Calculated properties

freestanding Hf$_{0.5}$Zr$_{0.5}$O$_{2}$ membrane with (111) faces and 6 cation layers, derived from the polar oIII polymorph (Pca2_1), 2 OH⁻ attached to the positive polar surface and 2 H⁺ to the negative one per 91 Å², 1×2 in-plane supercell, polar c axis, Hf planes alternating with Zr planes | r2SCAN+rVV10 (remark: not checked against measurements) | average M–O_2c bond length on the positive polar face: 2.02 Å | mean Bader charge of 2-coordinate oxygen at the positively polarised face: -1.28 e | average M–O_3c bond length on the positive polar face: 2.18 Å | mean Bader charge of 3-coordinate oxygen at the positively polarised face: -1.33 e | average M–O_4c bond length on the positive polar face: 2.19 Å | mean Bader charge of 4-coordinate oxygen at the positively polarised face: -1.35 e
surface reaction MoOBr$_{2}$_ads → MoBr$_{2}$_ads + O_ads on single-crystal Mo(110) | rev-vdW-DF2 (remark: this method missed its lab check; the saddle has no imaginary mode on a rigid slab; the barrier may be too low, as DFT didn't follow the whole path) | forward activation barrier from the adsorbed reactant: 0.00 eV
polar orthorhombic (Pca21) Hf0.5Zr0.5O2 with Ni on 6.25% of the cation sites and compensating vacancies on 3.12% of the O sites, stress-free, one quasi-random Hf15Zr15Ni2O62 cell, uniform polarization reversal through the tetragonal structure | DFT (PBEsol) (remark: not checked against measurements; the tetragonal structure is distorted) | ΔE$_{sw}$ (switching barrier): 48.1 meV per formula unit | energy difference between the reversed and initial states at fixed dopant positions: 9.4 meV per formula unit | half of the polarisation reversal 2P_s along the c-axis: 45.9 μC/cm²
reaction SiH3OCH(CH2N(CH3)2)(CH3)* → SiH2OCH(CH2N(CH3)2)(CH3)* + H* on Ni/Si-terminated NiSi(010) (axes b < a < c) | harmonic transition-state theory on RPBE//rev-vdW-DF2 (remark: it probably has a faster way to split) | log10(k$_{rev}$/s⁻¹) at 300 °C, per site at unit coverages: 6.5 | log10 of the fraction of gas-phase collisions with the surface that lead to reaction at 300 °C: -9.6
elementary step Ti(CH$_{3}$CH(CH$_{2}$)CH$_{3}$)(CH$_{3}$)Cl$_{2}$* → Ti(CH$_{3}$C(CH$_{2}$)CH$_{3}$)(CH$_{3}$)Cl$_{2}$* + H* over Al$_{3}$Ti(110) with Al termination | harmonic transition-state theory on RPBE//rev-vdW-DF2 (remark: further bonds break past the saddle) | log10(k$_{1}$/s⁻¹), forward step, T = 200 °C: 4.3 | log10(k$_{1}$/s⁻¹), forward step, T = 300 °C: 5.9 | log10(k$_{1}$/s⁻¹), forward step, T = 400 °C: 7.0 | log10(k$_{rev}$/s⁻¹) at 300 °C, per site at unit coverages: 11.5
reaction cyclo[CCCHCHCHCH]* → CCHCHCHCHC* on Si-terminated C54-TiSi2(111) | harmonic transition-state theory on RPBE//rev-vdW-DF2 (remark: the surface itself rearranges; a much lower path may exist) | log10(k$_{1}$/s⁻¹), forward step, T = 200 °C: -11.6 | log10(k$_{1}$/s⁻¹), forward step, T = 300 °C: -7.3 | log10(k$_{1}$/s⁻¹), forward step, T = 400 °C: -4.3 | log₁₀ of the backward rate constant k$_{b}$ (s⁻¹) at 300 °C: 3.7
gas-phase reaction Ga(nPr)3 → GaH(nPr)2 + propene | ωB97M-V//PBE0-D3(BJ) (remark: not checked against measurements) | heat of reaction at 298 K (ΔH, negative if exothermic): 104.2 kJ/mol | Gibbs free energy change of the reaction at 298 K and 1 bar: 47 kJ/mol | Gibbs free energy change of the reaction at 500 K and 1 bar: 7 kJ/mol | Gibbs free energy change of the reaction at 700 K and 1 bar: -34 kJ/mol
dissociation of an isolated InI$_{2}$ molecule into InI and I⁻ upon capture of a free electron | ωB97M-V//ωB97X-D3(BJ) (remark: not checked against measurements) | thermodynamic energy threshold E$_{thr}$ at 0 K: -1.99 eV
Pt2Ga (space group Pmma), axes b < c < a | r2SCAN meta-GGA | unit cell dimension a: 16.550 Å | length of lattice vector b: 3.922 Å | c: 5.518 Å [experimental value: a = 16.44, b = 3.922, c = 5.488 Å (diffraction, on the paper's own axes)]
ligand-exchange intermediate for RhF$_{6}$(g) + SiH$_{2}$Cl$_{2}$(g) → RhClF$_{5}$(g) + SiH$_{2}$ClF(g), quartet, whose only reacting bonds are the old Rh-F and the new Si-F, off the path | ωB97M-V//ωB97X-D3(BJ) (remark: not checked against measurements) | ΔH_298 with respect to the isolated reactants: -116.6 kJ/mol
the gas-phase reaction As(nPr)3 → As(nPr)2 + nPr | ωB97M-V//PBE0-D3(BJ) | bond dissociation enthalpy (BDE) at 298 K: 262.3 kJ/mol | Gibbs free energy change of the reaction at 298 K and 1 bar: 201 kJ/mol | Gibbs free energy change of the reaction at 500 K and 1 bar: 157 kJ/mol | Gibbs free energy change of the reaction at 700 K and 1 bar: 113 kJ/mol
gaseous Ni(tmeda)(C8H4F3O2S)2 (C8H4F3O2S has SMILES O=C(C=C([O-])C(F)(F)F)c1cccs1), from the crystal with space group P21/c, 4 formula units per primitive cell | r2SCAN on an unrelaxed geometry taken from a crystal | energy of the S = 0 state relative to the S = 1 state: 175 kJ/mol
reaction CHCC* → CCC* + H* on Si-terminated ZrSi2(021) (axes c < a < b) | harmonic transition-state theory on optB88-vdW//rev-vdW-DF2 (remark: the same calculation in rev-vdW-DF2 missed its lab check on barriers) | log10(k$_{1}$/s⁻¹), forward step, T = 200 °C: -1.1 | log10(k$_{1}$/s⁻¹), forward step, T = 300 °C: 1.4 | log10(k$_{1}$/s⁻¹), forward step, T = 400 °C: 3.2 | log10(k$_{rev}$/s⁻¹) at 300 °C, per site at unit coverages: 4.1
ZrCl$_{4}$ on the α-cristobalite SiO$_{2}$(101) facet with 4.9 F atoms per nm², not dissociated, surface concentration 0.61E14 cm-2 | r2SCAN+rVV10 | adsorbate charge state from Bader charge analysis (net charge, electron gain negative): 0.02 e | vacuum level shift upon adsorption: 0.24 eV
TiO$_{2}$ in the rutile structure with Ti partially replaced by Be and W (1 and 1, respectively, in 8 formula units), lowest in energy of the configurations sampled, zero-stress P1 structure, undistorted rutile axes a ≤ b, monodomain at 0 K with strain held fixed | DFT (PBEsol) (remark: the same calculation in r2SCAN+rVV10 missed its lab check; the rutile cell is partly reconstructed; the cell is polar, so this may be a frozen ferroelectric's response; undoped rutile TiO2 comes out much too soft) | ΔD/(ε$_{0}$ ΔE) along b between E = ±1 MV/cm: 73.5 | polarisation response to a 1 MV/cm field along b, in the less polarisable sense: 6.38 μC/cm² | stored energy density at 1 MV/cm along the b axis for the stiffer field polarity: 3.19 J/cm³ | b-axis polarisation at 1 MV/cm relative to zero field (softer sense): 6.46 μC/cm² | energy-storage density W at E = 1 MV/cm (E ∥ b, softer polarity): 3.24 J/cm³
H/Si(100)-(2×1) (two H per dimer, one on each atom), recoil ejection of SiH from the surface, whole SiH group kicked along the outward surface normal, 3 Si–Si bonds to the surface, group's Si atom 1.39 Å below the topmost atom, 1.18 nm² cell, 0 K | r2SCAN meta-GGA (remark: Bader's method divides the host's own bonds unreliably) | net Bader charge of the kicked silicon atom prior to recoil: 0.60 e | mean Bader charge on the bonded Si neighbors before the kick: 0.22 e
outward N diffusion at Al-terminated θ-CuAl$_{2}$(001), from the preferred subsurface site in the top 2.15 Å to the preferred adsorption site, at 1.4 N atoms per nm² | RPBE + harmonic transition-state theory on rescaled rev-vdW-DF2 geometries and vibrations (remark: not checked against measurements) | log10 k (k in s⁻¹) at 200 °C: 5.6 | log10 k (k in s⁻¹) at 300 °C: 6.9 | log10 k (k in s⁻¹) at 400 °C: 7.8
Si_2O≡Si dangling bond near the interface in Si(001)/SiO$_{2}$/HfO$_{2}$, 0.5 Å into the Si from interface 4, the lower (001) face of Si against SiO2, total charge 0, reaction: among the atoms of Si-H + HF, a step that breaks Si-H, O-H and Hf-F and forms Si-F, Hf-H and H-H | HISS (remark: one path at one site in one model; a more direct path may be much lower; not checked against measurements) | E$_{TS}$ − E$_{FS}$: 2.74 eV
gaseous YCp3(thf), thf: tetrahydrofuran | PBE0-D3(BJ) | minimum Y-C distance from the central atom to a ligand: 2.678 Å | maximum Y-C distance between the central atom and its ligands: 2.757 Å | R(Y-O), central atom-ligand: 2.497 Å | IAO atomic charge at the Y center: 1.21 e | Bader charge of the central Y atom: 1.98 e
SiHOH* → OH* + SiH* on Si-terminated Mo$_{5}$Si$_{3}$(110) | optB88-vdW//rev-vdW-DF2 (remark: the same calculation in rev-vdW-DF2 missed its lab check) | forward activation barrier from the adsorbed reactant: 0.90 eV
α-Al$_{2}$O$_{3}$, V$_\text{O}$–V$_\text{O}$ complex, lowest-energy configuration for each charge state | DD-r2SCAN (remark: the supercell may bias an open shell's anisotropy; not checked against measurements) | lowest principal value of the defect elastic dipole, q = +1, Fermi energy at the valence-band maximum (expansion positive): -5.5 eV | intermediate principal value of the force dipole tensor (elastic dipole, positive for dilation of the crystal) in the +1 charge state, E$_{F}$ at the valence band top: -2.0 eV | largest principal value of the elastic dipole tensor in charge state +1 with the Fermi level at the VBM (positive for lattice expansion): 6.6 eV
gas-phase reaction BCl2I → BClI + Cl | a collision-limit estimate on CCSD(T)//PBE0-D3(BJ) (remark: not checked against measurements) | log10 of an upper bound on the high-pressure rate constant in s⁻¹ at 200 °C: -35.7 | log10 of an upper bound on the high-pressure rate constant in s⁻¹ at 300 °C: -26.5 | log10 of an upper bound on the high-pressure rate constant in s⁻¹ at 400 °C: -20.0
gas-phase reaction HfCl3(OH) → HfCl2(OH) + Cl | r2SCAN-D4//PBE0-D3(BJ) (remark: not checked against measurements) | bond dissociation enthalpy (BDE) at 298 K: 508.0 kJ/mol
bixbyite In$_{2}$O$_{3}$, point defect Cu$_\text{In}$, Q = 0, S = 1, In site, CN 6, avg. d(In–O) = 2.18 Å, ~S$_{6}$ | r2SCAN on HSE06 geometries | total copper spin population: 0.96 electrons | total indium spin population: 0.00 electrons | total oxygen spin population: 1.04 electrons